DFT results

* Ge2HfO8Si [C2/m]: PBEsol conduction-band effective mass 0.35 mₑ
* CoSe [P6_3/mmc]: PBEsol mass density 8.213 g/cm³, avg. NN distance r_NN 2.415 angstrom, unit cell dimension a 3.551 angstrom, c lattice constant 5.105 angstrom, mean distance d_avg of the 8 nearest atoms from the Co site 2.450 angstrom; vs experimental value: density 7.65 g/cm³ (288 to 298 K), a = 3.629, c = 5.301 Å (NiAs type)
* CdTe, +2.4% [111] uniaxial strain: r²SCAN mean atomic volume 35.6 Å³/atom; vs experimental value: unstrained CdTe (F-43m): volume 34.01 Å³/atom (diffraction)
* Mg2SSe6Si, ultrathin sheet, ε_biax = +1.5% in plane: HSE06 (remark: doubtful: the cells may differ in a second way, such as a distortion that only some of them made, so their differences needn't come from the stated change) E_vac − E_CBM 4.92 eV
* 1T-TiSe2 [P-3m1]: PBE+D3(BJ) lowest Γ-point phonon frequency excluding acoustic modes (imaginary reported as negative) 139.9 1/cm
* LaO2STi [P4/mmm]: SevenNet-0 (machine-learned potential) lowest Γ-point phonon frequency excluding acoustic modes (imaginary reported as negative) -154.8 1/cm
* Ba3HfO9Ti2 [Pmm2], +0.8% [010] uniaxial strain: PBE conduction-band effective mass 0.82 mₑ
* AlAs: PBEsol+D3 theoretical minimum direct energy gap 2.002 eV; vs experimental value: smallest direct gap 3.14 eV (zincblende, 300 K, transmission)
* Cd2SSe [Pmn2_1], (001)-plane biaxial strain: +1%: Stillinger-Weber (force field) mean atomic volume 26.5 Å³/atom
* GeZr [Fm-3m]: LDA K_0 126 GPa
* hcp Al, +1% biaxial strain in (0001), no Poisson relaxation: PET-OMat-S (machine-learned potential) strain energy per atom 2.007 meV atom⁻¹, average in-plane stress (tensile positive) 1.897 GPa
* Al3CdGaO8Zn [R3m], (0001)-plane biaxial strain: +0.75%: LDA (remark: doubtful) hole conductivity effective mass (directional harmonic mean) 1.550 mₑ
* Ta [Im-3m]: r²SCAN mean atomic volume 18.1 Å³/atom; vs experimental value: volume 18.01 Å³/atom (diffraction)
* Ge2HfO8Sn [Cmmm]: PBE mean atomic volume 11.3 Å³/atom
* Bi2TeSe [R-3m]: PBEsol heat of formation -0.15 eV per atom
* Li4PdCdGa2 [R3m]: PBE DOS near E_F (about ±0.2 eV) 0.324 states/eV per atom
* B4C4HgMg [P2/m], in the MgCdB4C4 lattice: PBEsol theoretical band gap 0.00 eV
* Mg4O8SiSn [F-43m]: PBEsol ν_H 0.283, longitudinal wave velocity of the polycrystalline aggregate 7.964 km s⁻¹, S-wave velocity of the polycrystalline material 4.382 km s⁻¹, Θ_D (elastic) 665.9 K
* Ag2AlCu [P3m1], +1.6% [11-20] uniaxial strain: PET-MAD-S 1.6 (machine-learned potential) mean atomic volume 15.5 Å³/atom
* O6Sr2TiZr [P4/mmm]: HSE06 theoretical minimum direct energy gap 3.928 eV
* GaAlO3 [Cm]: BLYP+D3(BJ) hole conductivity effective mass (directional harmonic mean) 3.464 mₑ
* SSeTe2Zn4 [Amm2]: TASK conduction-band effective mass 0.21 mₑ
* GeO4Zr [I-4m2]: LDA conduction-band effective mass 0.60 mₑ
* cubic perovskite Br3CsGe: LDA mean atomic volume 31.5 Å³/atom